PBEsol+D3(BJ) predicts that tetragonal RbAgS in No. 129 (in the RbNaS lattice) has a theoretical band gap of 0.68 eV. DFT-HSE06 gives trigonal HfZrSiO₆ in No. 156 (in the HfZrTiO₆ lattice) a theoretical band gap of 3.91 eV. optB88-vdW predicts that hexagonal TiSiC₂ in No. 186 has a theoretical band gap of 1.09 eV. PBE0@PBE predicts that NaLiS2 in P63/mmc has a theoretical band gap of 2.71 eV. HSE06@PBE gives trigonal GaAl₂BN₄ in No. 156 a theoretical band gap of 4.85 eV. HSE06@PBE predicts that InGaSSe in R3m (+3% uniaxial strain along [11-20]) has a theoretical band gap of 1.25 eV. DFT-r2SCAN gives trigonal In₃B₅N₈ in No. 156 a theoretical band gap of 0.00 eV. DFT-HSE06 gives rhombohedral ordered AlP₀.₅As₀.₅ in No. 160 a theoretical band gap of 2.11 eV. Experiment gives unstrained Cd0.5Zn0.5Se (alloy, F-43m) a band gap of 2.1 eV (experimental value quoted from Adachi's 2009 compilation). HSE06@PBE predicts that trigonal ordered Cd₀.₅Zn₀.₅Se in No. 156 ([1-100]–[0001] shear strain: +1.5%) has a theoretical band gap of 1.61 eV. PBE+D3(BJ) gives rhombohedral Ga₂PBr in No. 160 a theoretical band gap of 1.23 eV. HSE06@PBE predicts that HfZrS3Se in P3m1 (+2% uniaxial strain along [0001]) has a theoretical band gap of 1.21 eV. DFT-HSE06 predicts that monoclinic AlInGa₄P₄As₂ in No. 8 ((100) biaxial strain, ε = -2%) has a theoretical band gap of 1.91 eV.